Simulation summary

In experiments on unstrained InS (orthorhombic, Pnnm), the band gap is 2.11 eV (single crystal, 10 K, optical absorption). WC predicts that InS in I4/mcm (on the lattice of InSe) has a calculated band gap of 0.19 eV.
rev-vdW-DF2 gives ZrNbN2 in P4/mmm (-1% uniaxial strain along [001]) a calculated band gap of 0.00 eV.
GW (G0W0@PBE) gives SnSi3C4 in P-43m, no. 215 a calculated band gap of 2.42 eV.
DFT-PBEsol gives W2GaCuO8 in P2, no. 3 ((100)-plane biaxial strain: +1.5%, cell clamped out of plane) a calculated band gap of 0.54 eV.
PBE+D3(BJ) predicts that Pt3TeSe5 in Cm (+1.6% biaxial strain in the (010) plane) has a calculated band gap of 0.00 eV.
GW (G0W0@LDA) gives NbTlO4 in Cmmm, no. 65 (remark: doubtful: the step to a band edge, which was taken from another method's bands, may not hold here) a calculated band gap of 2.27 eV.
DFT (LDA) predicts that SnCdO2 in P4mm, no. 99 has a calculated band gap of 0.37 eV.
GW (G0W0@PBE) gives tetragonal perovskite TiPbO3 a calculated band gap of 3.21 eV.
DFT-PBEsol gives MnFeAsCl in Pmm2, no. 25 a calculated band gap of 0.00 eV.
In the lab, SnSrO3 (perovskite, Pnma) at ambient pressure shows an optical gap of 4.06 eV. HSE06@PBE gives tetragonal SnSrO3 (pressurized to 2.5 GPa) a calculated band gap of 3.58 eV.
DFT-PBE predicts that ReMoW2S8 in Pmm2, no. 25 ((010) plane strained biaxially by -0.75%) has a calculated band gap of 0.00 eV.
Experimentally, In2CdTe4 (I-4) has a band gap of 1.2 eV (295 K, photocurrent spectroscopy). WC predicts that defect chalcopyrite In2CdTe4 has a calculated band gap of 0.77 eV.